Pb2Bi2Fe2ZrTiO12 (C2) | HSEsol (remark: not the ground state) | theoretical band gap 2.5 eV
cuprite-type disilver oxide, (111) slab, t_film = 5.6 Å | HSE06 | theoretical band gap 1.6 eV [observed: bulk Ag2O (Pn-3m): band gap = 1.4 eV]
SnGeSeTe (R3m), (11-20) surface, 4.2 Å film | r2SCAN | theoretical band gap 1.1 eV
HfTa7C5 (R3m) | PBEsol | theoretical band gap 0.0 eV
InGa3N4 (P3m1) | PW91 | theoretical band gap 0.7 eV [observed: In0.25Ga0.75N (alloy, wurtzite, P63mc): band gap = 2.71 eV (film, spectroscopic ellipsometry)]
Sn3Si5C4 (Pm) | PBEsol | theoretical band gap 0.0 eV
InScO3 (C2/m) | PBEsol | theoretical band gap 2.9 eV
LiVO2 (R-3m), (11-20) surface, 8.3 Å film | r2SCAN (remark: doubtful: the gap is so narrow that the bands may be crossed or inverted) | theoretical band gap 0.1 eV
KNaCu2Mo2N4 (P-42m) | r2SCAN+rVV10 | theoretical band gap 0.0 eV
rock-salt strontium monoxide (Fm-3m), (001) slab, t_film = 15.6 Å | HSE06 | theoretical band gap 3.4 eV [observed: bulk SrO (Fm-3m): band gap = 5.8 eV]
SrMg (Pm-3m) | revPBE | theoretical band gap 0.0 eV
BiGaCS (R3m), 2D form, 2-layer slab | HSE06@PBE | theoretical band gap 1.0 eV
AgCrTe2 (P-3m1) | PBEsol | theoretical band gap 0.0 eV
alpha-copper indium selenide, (110) slab, t_film = 4.1 Å | HSE06 | theoretical band gap 2.2 eV [observed: bulk CuInSe2 (chalcopyrite, I-42d): band gap = 1.04 eV (300 K)]
Ga2GeSiO7 (Cm), (010) surface, 4.1 Å film | HSE06@PBE | theoretical band gap 2.1 eV
Ga3P2As (I-4m2), (100) slab, t_film = 5.8 Å | HSE06@PBE | theoretical band gap 0.8 eV
K2As2SnS6 (P-3) | HSE06@PBE | theoretical band gap 2.2 eV [observed: band gap = 1.89 eV (powder, diffuse reflectance)]
LaLuO3 (lanthanum lutetium oxide), (11-20)-oriented slab, slab thickness of about 8 Å, indexed in the ordered cell, La atoms nearest the surface replaced with Al | PBE | theoretical band gap 3.7 eV
Ag2NbAsO6 (R32) | r2SCAN | theoretical band gap 0.3 eV
α-disodium disulfide (P-62m) | PBEsol0 | theoretical band gap 2.6 eV
W3S4Se2 (Cm) | HSE06+D3(BJ) | theoretical band gap 1.4 eV
TaNbP2 (Pc), (010) surface, 4.7 Å film | HSEsol | theoretical band gap 0.0 eV
Sn2S3Se (C2/m) | PBEsol+D3(BJ) | theoretical band gap 1.0 eV
Al2Ga2SbAs3 (Cmm2) | optB88-vdW | theoretical band gap 0.3 eV
InP (indium monophosphide) | HSE06 | theoretical band gap 1.4 eV [observed: band gap = 1.35 eV (300 K)]
AuCuAl4 (I422), (100) slab, t_film = 9.2 Å | PBE+D3 | theoretical band gap 0.0 eV
Cd3SSe2 (Immm) | HSE06 | theoretical band gap 0.4 eV
ZrPtGe2 (Pmn2_1), (010) slab, t_film = 12.4 Å | r2SCAN+SOC | theoretical band gap 0.0 eV
hexagonal close-packed zirconium, (0001) slab, t_film = 15.4 Å | PBE | theoretical band gap 0.0 eV [observed: bulk Zr (P63/mmc): band gap = 0 eV (a metal, no gap)]
Ag2S (Cmcm), (010) surface, 13.9 Å film | vdW-DF-cx | theoretical band gap 1.3 eV [observed: bulk Ag2S (P21/c): band gap = 1.14 eV]
MgZn3O4 (P3m1) | HSE06 | theoretical band gap 2.9 eV [observed: MgZn3O4 (alloy, P63mc): band gap = 3.83 eV (film, optical absorption)]
NbSb3O10 (Cm) | HSE06@PBE | theoretical band gap 2.8 eV